{"formula": "ordered ZnSe0.25S0.75", "sg": "P-43m", "xc": "PET-OMAD-S (machine-learned potential)", "V/N [A^3/atom]": 20.0}
{"formula": "cubic BaF2", "sg": "Fm-3m", "case": "+1.5% uniaxial strain along [110]", "xc": "GGA-PBEsol", "V/N [A^3/atom]": 19.6, "measured": "unstrained BaF2 (Fm-3m): volume = 19.86 Å³/atom (diffraction)"}
{"formula": "GaBAs2", "sg": "P-4m2", "case": "+2.4% biaxial strain in the (001) plane", "xc": "DFT-LDA", "V/N [A^3/atom]": 18.0}
{"formula": "AgInSn", "sg": "R3m", "xc": "GGA-PBE", "V/N [A^3/atom]": 24.2}